First-principles data

1. rhombohedral In2Ga2P3Sb (No. 160), on the lattice of In2Ga2As3Sb: PBEsol lowest zone-centre optic mode frequency (negative when imaginary) 42.97 cm-1
2. rhombohedral La2GaAl (No. 160): rVV10 (remark: doubtful) unit-cell parameter c 17.40 angstrom
3. trigonal MgLaNi2Sb2 (No. 164): LDA volume 19.2 Å^3/atom
4. cubic TiNiZnIn (No. 216): r2SCAN unit-cell parameter a 6.217 angstrom, density 7.926 g cm⁻³, ⟨d_NN⟩ 2.692 angstrom
5. orthorhombic MgCd4SeTe4 (No. 44): mBJ calculated energy band gap 1.89 eV
6. Sr4SbTe2Cl (I4/mmm), -2.4% biaxial strain in the (100) plane: r2SCAN calculated energy band gap 1.26 eV
7. Te3SeO12 (P2): PBEsol (remark: doubtful) ε_s 10.9
8. Si5CGe4 (R3m), -1% uniaxial strain along [0001]: PBEsol lowest zone-centre optic mode frequency (negative when imaginary) 59.12 cm-1
9. orthorhombic Hf2Ti2CN2 (No. 44): PBEsol bulk resistivity at room temperature 37.3 μΩ·cm
10. orthorhombic InGa3As4 (No. 25), -0.5% biaxial strain in the (010) plane: HSE06 unit-cell parameter a 4.067 angstrom, cell length b 8.218 angstrom, unit-cell parameter c 5.760 angstrom, density 5.379 g cm⁻³, ⟨d_NN⟩ 2.477 angstrom, smallest first-neighbour distance of arsenic 2.450 angstrom
11. tetragonal Ba3CaTe4 (No. 123): PET-OMAD-S+D3(BJ) (machine-learned potential) lowest zone-centre optic mode frequency (negative when imaginary) 27.28 cm-1
12. tetragonal Lu2SiO5 (lutetium monosilicate) (No. 141): optB88-vdW calculated energy band gap 3.22 eV; vs measured: Lu2SiO5 (C2/c): optical gap = 6.6 eV (8 K)